Compound & Symmetry & lab value & Theory & Calculated bandgap energy [eV] \\
\hline
wurtzite-stannite Cu$_2$MgSiSe$_4$ & - & - & HSE06 & 2.11 \\
K2Mn2Si3O9 & Pc & - & r2SCAN & 2.39 \\
Fe1 Ni4 & P4/mmm, No. 123 & - & r2SCAN & 0.00 \\
Sb1 Ta1 Zr1 & I4/mmm, No. 139 & - & HSE06 with spin-orbit coupling & 0.00 \\
Bi2 Co1 Zr6 & P$\bar{6}$2m, No. 189 & - & r2SCAN & 0.00 \\
O1 P1 Y1 Zn1 & R$\bar{3}$m, No. 166 & - & HSE06 & 2.02 \\
Cd3 Li1 Rb1 S4 & Cm, No. 8 & - & r²SCANh & 2.70 \\
Cu1 Fe1 La2 O6 & P2$_1$/c, No. 14 & - & HSE06 & 1.15 \\
Cd8 S1 Se7 & F$\bar{4}$3m, No. 216 & - & HSE06 & 1.56 \\
double perovskite strontium magnesium tungstate & I4/m, No. 87 & optical gap 3.6 eV (at room temperature, from the onset of optical absorption) & HSE06 & 4.48 \\
Be1 Cu2 Sn1 Te4 & I$\bar{4}$2m, No. 121 & - & r2SCAN & 0.00 \\
orthorhombic CaNbO$_3$ & - & - & r2SCAN & 0.00 \\
Al1 S1 Si1 & R$\bar{3}$m, No. 166 & - & r²SCAN+rVV10 & 1.10 \\
Al2 Si1 Te1 & P$\bar{4}$m2, No. 115 & - & HSE06 & 0.90 \\
Ba1 O15 V10 & Cmce, No. 64 & - & r²SCAN+U & 0.87 \\
Li6 O7 Sn2 & P$\bar{1}$, No. 2 & - & DD-r²SCANH with spin-orbit coupling & 6.26 \\